First-principles data

- GaAl7As8 in C2/m, -2.25% uniaxial strain along [100]: PBEsol calculated Eg 0.0 eV
- Sr2TiSnO6 in P4/mmm: PBE cell volume per atom 13 Å³/atom
- orthorhombic BaRuO3 in Imma, no. 74, in the unit cell of SrRuO3: PBE total magnetic moment per atom 0.3 Bohr magnetons per atom [experimental value: unstrained BaRuO3 (3C cubic perovskite, Pm-3m): saturation moment per atom 0.16 μB]
- orthorhombic NbAg in Cmmm, no. 65: PET-OMAD-S (machine-learned potential) cell volume per atom 17 Å³/atom
- orthorhombic In2Ga4AlP7 in Imm2, no. 44: PBE+D3(BJ) (remark: doubtful: it includes the strain energy of another functional's geometry) formation energy per atom -0.4 eV atom⁻¹
- CsCl-type OsSi, shear strain of +3% between the [110] and [001] directions: PBEsol average nearest-neighbor distance ⟨dNN⟩ 2.509 Å, shortest Si–neighbor distance in the first coordination shell 2.509 Å, maximum first-shell bond length around silicon 2.581 Å
- orthorhombic CuBiSe2 in Pmmn, no. 59, +1.6% isotropic strain within the (010) plane: PBE+D3(BJ) lattice parameter a 4.008 Å, lattice parameter b 4.069 Å, c-axis lattice parameter 11.43 Å, crystal density 7.667 g cm⁻³, average nearest-neighbor distance ⟨dNN⟩ 2.691 Å, shortest Bi–neighbor distance in the first coordination shell 2.973 Å
- trigonal ordered Cd0.25Zn0.75S in P3m1, no. 156, +3% isotropic strain within the (0001) plane: PBEsol hole eff. mass (directional harmonic avg.) 0.510 m₀, strain energy 13.88 meV atom⁻¹, average of the two in-plane principal stresses (tension taken as positive) 3.704 GPa
- rhombohedral TiGa3O6 in R3, no. 146: PBE total magnetic moment per atom 0.1 Bohr magnetons per atom
- orthorhombic MnCoPtNi in Imma, no. 74, -3% isotropic strain within the (001) plane: PBEsol cell volume per atom 12 Å³/atom
- monoclinic PdNi3Sn2Si2 in Pm, no. 6, -1% isotropic strain within the (001) plane: PBEsol electronic density of states near the Fermi level (within about 0.2 eV) 0.453 states/eV per atom, strain energy 1.553 meV atom⁻¹, average of the two in-plane principal stresses (tension taken as positive) -1.591 GPa
- trigonal TiTa in P3m1, no. 156, at 6 GPa: PBEsol lattice parameter a 2.856 Å, c-axis lattice parameter 14.29 Å, crystal density 11.30 g cm⁻³, average nearest-neighbor distance ⟨dNN⟩ 2.835 Å, shortest Ta–neighbor distance in the first coordination shell 2.856 Å, maximum first-shell bond length around tantalum 2.992 Å
- monoclinic AlTaO4 in P2/c, no. 13: PBE cell volume per atom 10 Å³/atom [experimental value: AlTaO4 (C2/m): volume 11.73 Å³/atom (diffraction)]
- tetragonal Ti2Cd in I4/mmm, no. 139, in the unit cell of Hf2Cd: PBE (remark: without LO-TO splitting) highest phonon wavenumber at q = 0 (without LO–TO splitting) 225 cm⁻¹
- ZrTa in P4/mmm: LDA electronic density of states near the Fermi level (within about 0.2 eV) 1.476 states/eV per atom, average Fermi velocity 4.306 10⁵ m/s
- trigonal Al3B5N8 in P3m1, no. 156: PBE+D3(BJ) electronic density of states near the Fermi level (within about 0.4 eV) 0.168 states/eV per atom
- marcasite FeS2 in Pnnm, no. 58, +2% isotropic strain within the (001) plane: PBE (remark: without LO-TO splitting) highest phonon wavenumber at q = 0 (without LO–TO splitting) 429 cm⁻¹ [experimental value: unstrained FeS2 (Pnnm): highest zone-centre phonon 455 cm⁻¹ (Raman scattering)]
- orthorhombic Hg2TeO3 in Pma2, no. 28, at 1.5 GPa: r2SCAN+D3(BJ) maximum first-shell bond length around oxygen 2.206 Å, volume strain εV -6.750 %
- tetragonal Sn2FeNbO6 in P4/mmm, no. 123: PBE (remark: not the ground state) formation energy per atom -1.6 eV atom⁻¹
- tetragonal HfZrVGeO8 in I-4, no. 82: PBEsol total magnetic moment per atom 0.1 Bohr magnetons per atom
- monoclinic Bi3Se4Br in C2/m, no. 12, ε_[010] = -1.6%, uniaxial: PBEsol strain energy 1.459 meV atom⁻¹, uniaxial tensile stress (negative in compression) -1.032 GPa
- trigonal Sb2GaAs3 in P3m1, no. 156, in the unit cell of In2GaAs3: PBEsol electronic density of states near the Fermi level (within about 0.4 eV) 0.395 states/eV per atom
- NaLaTi2O6 in P4/mmm, -1% biaxial strain in the (110) plane: r²SCAN strain perpendicular to the (110) plane 0.749 %
- rhombohedral ZnGeN2 in R3m, no. 160: PBE+D3 (remark: without LO-TO splitting) highest phonon wavenumber at q = 0 (without LO–TO splitting) 734 cm⁻¹ [experimental value: ZnGeN2 (Pna21): highest zone-centre phonon 785.9 cm⁻¹ (single crystal, polarized micro-Raman)]